{"formula": "strontium barium ruthenium oxide SrBaRu2O6", "sg": "#123", "xc": "PBEsol", "spin polarization ratio near the Fermi energy [%]": 5.54}
{"formula": "copper", "sg": "#225", "xc": "LDA", "elastic modulus C44 [GPa]": 98.41, "expt.": "C44 75.46 GPa (fcc, 300 K, resonant ultrasound spectroscopy)"}
{"formula": "PtNi3 intermetallic", "sg": "#65", "case": "+1.5% [010]/[100] shear strain", "xc": "MACE-MPA-0 (machine-learned potential)", "energy difference ΔE with respect to the unstrained lattice [meV atom⁻¹]": 1.101, "shear component of the stress tensor [GPa]": 1.909}
{"formula": "Hf2N2S", "sg": "#194", "xc": "r2SCAN", "remark": "without LO-TO splitting", "ω_max(Γ) [1/cm]": 644}
{"formula": "MoSeTe", "sg": "#186", "case": "pressure: 2 GPa", "xc": "rev-vdW-DF2", "remark": "without LO-TO splitting", "ω_max(Γ) [1/cm]": 319}
{"formula": "GeAs2S2Te2", "sg": "#160", "xc": "vdW-DF-cx", "remark": "doubtful: it includes the strain energy of another functional's geometry", "formation energy from the elements [eV atom⁻¹]": -0.15}
{"formula": "η-Cu2In", "xc": "r2SCAN", "lattice parameter along the a axis [Å]": 4.419, "lattice parameter c [Å]": 5.291, "D_calc [g/cm³]": 8.979, "mean nearest-neighbour distance [Å]": 2.583, "expt.": "a = 4.294, c = 5.233 Å (powder X-ray diffraction)"}
{"formula": "PbSn intermetallic", "sg": "#119", "xc": "LDA", "electronic DOS in a window of about ±0.2 eV centered on the Fermi energy [states/eV per atom]": 0.583, "average electron speed at the Fermi level [10⁵ m/s]": 11.57}
{"formula": "LiCu3Sn2", "sg": "P-3m1", "xc": "AM05", "electronic DOS in a window of about ±0.4 eV centered on the Fermi energy [states/eV per atom]": 0.352}
{"formula": "Pd5Ge2", "sg": "R-3m", "xc": "MACE-MPA-0 (machine-learned potential)", "V/N [Å3/atom]": 15.8}
{"formula": "B3NPAs", "sg": "P3m1", "xc": "PBE", "formation energy from the elements [eV atom⁻¹]": -0.04}
{"formula": "Sc2Ge2Te5", "sg": "#164", "case": "-2.25% biaxial strain parallel to (0001)", "xc": "HSE06", "calculated Eg (direct) [eV]": 1.051}
{"formula": "cadmium copper sulfide CdCuS2", "sg": "#156", "xc": "AM05", "Debye temperature derived from elastic moduli [K]": 215.3}
{"formula": "indium(III) fluoride", "sg": "#221", "case": "-3.6% (001) biaxial strain, out-of-plane dimension fixed", "xc": "MACE-MPA-0 (machine-learned potential)", "energy difference ΔE with respect to the unstrained lattice [meV atom⁻¹]": 36.88, "mean in-plane stress σ∥ (positive = tensile) [GPa]": -9.891}
{"formula": "CoNiIn intermetallic", "sg": "#156", "xc": "LDA", "calculated band gap [eV]": 0.00}
{"formula": "ordered In0.5Ga0.5Bi", "sg": "#160", "case": "-0.8% biaxial strain parallel to (0001)", "xc": "LDA", "strain perpendicular to the (0001) plane [%]": 0.584}
{"formula": "KBe2BO3F2", "sg": "#155", "case": "C2 starting geometry", "xc": "SevenNet-0 (machine-learned potential)", "total energy with respect to the R-3c structure [meV atom⁻¹]": 0.02}
{"formula": "IrRh intermetallic", "sg": "#123", "xc": "TPSS", "electronic DOS in a window of about ±0.4 eV centered on the Fermi energy [states/eV per atom]": 1.166}
{"formula": "cesium silver yttrium iodide Cs2AgYI6", "sg": "#225", "xc": "SevenNet-l3i5 (machine-learned potential)", "aggregate compressional wave velocity VP [km/s]": 2.370, "polycrystalline shear wave velocity [km/s]": 1.124, "Debye temperature derived from elastic moduli [K]": 105.7}
{"formula": "molybdenum diarsenide", "sg": "#12", "xc": "PBEsol", "V/N [Å3/atom]": 16.6, "expt.": "MoAs2 (C2): volume 16.77 Å³/atom (diffraction)"}
{"formula": "ordered K0.5Li0.5S", "sg": "#156", "xc": "GW (G0W0 from PBE)", "calculated band gap [eV]": 3.12}
{"formula": "W2V2S7Se", "sg": "#6", "xc": "PBE+D3(BJ)", "V/N [Å3/atom]": 17.3}
{"formula": "Mn2Fe5NiB4", "sg": "Pm", "xc": "PET-OMat-S (machine-learned potential)", "arithmetic mean of the Voigt and Reuss shear moduli [GPa]": 118.0, "isotropic Young's modulus in the Voigt–Reuss–Hill (VRH) scheme [GPa]": 284.2, "Hill-averaged Poisson ratio": 0.204, "aggregate compressional wave velocity VP [km/s]": 6.479, "polycrystalline shear wave velocity [km/s]": 3.949, "Debye temperature derived from elastic moduli [K]": 624.8}
{"formula": "TaSiC2", "sg": "#186", "xc": "PBE", "formation energy from the elements [eV atom⁻¹]": 0.06}